2H-CuScO2 (11-20) in No. 194, film thickness 4.8 Å by DFT (r2SCAN) → calculated minimum direct energy gap 2.285 eV; vs experimental value: bulk CuScO2 (3-layer polytype, R-3m): optical gap = 3.88 eV (powder, UV-vis absorption spectra)
Cd3Hg2Te5 in I-4m2, (100) surface, 9.2 Å film by PBE+D4 → calculated minimum direct energy gap 1.196 eV